Calculated properties

Formula; Space group; System; Theory; Remark; Result; experiment
MgZn3O4; P-43m; -; DFT (PBE); -; "Voigt–Reuss–Hill shear modulus 41.97 GPa; polycrystalline Young's modulus (Hill) 113.3 GPa; mixing enthalpy with respect to F-43m ZnO and F-43m MgO -9.416 meV per atom"; -
LaAlSi; I4_1md, #109; neutral La-on-Al antisite (LaAl), pure-element reservoirs, 30-atom supercell; PET-OMAD-S (machine-learned potential); -; formation energy 1.0 eV; -
2H-WS2; P63/mmc; sheet, 1 layer; hybrid DFT (HSE06); -; VBM depth below vacuum 6.1 eV; WS2 (R3m): ionisation energy 5.74 eV (film, 1 layer)
TaMoN2; P-3m1, #164; -; SevenNet-0 (machine-learned potential); -; "elastic stiffness coefficient c44 99.37 GPa; ν (Hill average) 0.336; isotropic aggregate V_P 6.738 km s⁻¹; shear sound speed (polycrystalline) 3.346 km s⁻¹; elastic-constant Debye temperature T_D 509.5 K"; -
YScAlN3; C2/c; -; DFT (PBEsol); -; direction-averaged hole mass m_h (harmonic mean) 0.415 mₑ; -
LaNi2B2C(100) surface; I4/mmm, #139; film 3.8 angstroms in thickness; DFT (PBEsol); -; surface formation energy 2.0 J m-2; -
In6PAs5; P3m1, #156; neutral In vacancy (VIn) (site 1 of 6), pure-element reservoirs, 36-atom supercell; optB88-vdW; doubtful: it includes the strain energy of another functional's geometry; formation energy 3.3 eV; -
LaLuO3; P3m1; -; DFT (PBE); -; cell volume per atom 15 Å³/atom; -